Calculated properties

Cl4 F2 Lu1 Y1 (C2, monoclinic) by HSE06 hybrid DFT → calculated E_gap 6.3 eV
C3 Ge1 Si4 (I-42m, tetragonal) by vdW-DF-cx → atomic volume 13 Å^3/atom
Al2 Co1 Pt1 (P21, monoclinic) by rVV10 → calculated E_gap 0.0 eV
Ag1 Al1 Se2 (P-4m2, tetragonal), +1.5% (001) biaxial strain by DFT (PBEsol) → calculated E_gap 0.6 eV; vs observed: unstrained Ag1 Al1 Se2 (I-42d): band gap = 2.7 eV (powder, diffuse reflectance)
Co3 Ni1 V2 (Cmmm, orthorhombic) by r2SCAN meta-GGA → atomic volume 11 Å^3/atom
Ga1 Y2 Zn6 (P-3m1, trigonal) by BEEF-vdW → calculated E_gap 0.0 eV
hexagonal La2O3 (P-3m1), +3.6% shear strain between [1-100] and [0001] by PET-MAD-S 1.6 (machine-learned potential) → directionally averaged lattice thermal conductivity κ_L at 300 K 2.843 W/mK, κ_L perpendicular to c at 300 K 2.915 W/mK, c-axis κ_lat at 300 K 2.699 W/mK, mean phonon thermal conductivity κ_ph at 300 K, excluding phonon-isotope scattering 2.844 W/mK
Na3 Se4 Ta1 (I-42m, tetragonal) by SCAN (remark: doubtful: it includes the strain energy of another functional's geometry) → E_form -1.1 eV/atom